DFT results

ScSeF (C2/m), +0.75% biaxial strain in the (001) plane by evGW@r2SCAN → computed band gap 4.08 eV
CsRbHCl (#160), +1.6% (0001) biaxial strain, out-of-plane dimension fixed by LC-ωPBE → computed band gap 9.33 eV
magnesium cadmium rhodium nitride MgCdRh<sub>2</sub>N<sub>2</sub> (#123) by HSE12s → computed band gap 0.00 eV
MgZn<sub>5</sub>S<sub>2</sub>Se<sub>4</sub> (#8) by HSE03 → computed band gap 2.52 eV
B2 nickel monoaluminide, shear strain of +3% between the [110] and [001] directions by hybrid DFT (HSE06) → computed band gap 0.00 eV [expt.: unstrained NiAl (CsCl structure, Pm-3m): band gap 0 eV (metallic, no gap)]
barium mercury selenide BaHgSe<sub>2</sub> (#38) by hybrid DFT (HSE06) → computed band gap 1.98 eV [expt.: BaHgSe2 (Pmc21): band gap 1.56 eV (optical diffuse reflectance spectroscopy)]
CsKPdO2 (C2/m) by hybrid DFT (HSE06) → computed band gap 3.10 eV
NbMoSe<sub>3</sub>Te (#156) by HISS+SOC → computed band gap 0.00 eV
SnPbInI7 (Cm) by hybrid DFT (HSE06) → computed band gap 2.11 eV
Ti2C (P42/mnm) by optB86b-vdW → computed band gap 0.00 eV
barium strontium lutetium selenide BaSrLu<sub>2</sub>Se<sub>6</sub> (#8) by optB88-vdW → computed band gap 1.97 eV
Ga<sub>2</sub>B<sub>2</sub>AsP<sub>3</sub> (#6), keeping the Al<sub>2</sub>B<sub>2</sub>AsP<sub>3</sub> lattice by r2SCAN+SOC → computed band gap 0.50 eV